Calculated properties

Crystal, Space group, Case, Method, Result, experiment
In2ZrCl6, P-31m, pressure: 4.5 GPa, r2SCAN+rVV10, lattice parameter a 7.180 Å; c 5.200 Å; density ρ 3.817 g/cc; ⟨dNN⟩ 2.566 Å; minimum first-shell coordination distance d_min of Zr 2.463 Å; longest Zr–X distance (X = first-shell neighbor) 2.463 Å, -
C12H4I4O2S4, P-1, -, r2SCAN+D3(BJ), lattice parameter a 6.902 Å; b-axis lattice constant 7.513 Å; c 9.765 Å; density ρ 3.092 g/cc; ⟨dNN⟩ 1.426 Å; minimum first-shell coordination distance d_min of S 1.720 Å, "a = 7.1, b = 7.729, c = 9.751 Å (single crystal, 300 K, synchrotron single-crystal X-ray diffraction, on the paper's own axes)"
Sc6CrIr5, Immm, pressure: 1.5 GPa, DFT (r2SCAN), lattice parameter a 4.551 Å; b-axis lattice constant 6.475 Å; c 13.68 Å; density ρ 10.57 g/cc; ⟨dNN⟩ 2.777 Å; minimum first-shell coordination distance d_min of Ir 2.765 Å, -
Ga3Al2P4Sb, Imm2, +4.5% biaxial strain in the (001) plane, hybrid DFT (HSE06), lattice parameter a 4.139 Å; b-axis lattice constant 4.142 Å; c 26.83 Å; density ρ 3.673 g/cc; ⟨dNN⟩ 2.448 Å; minimum first-shell coordination distance d_min of Ga 2.433 Å, -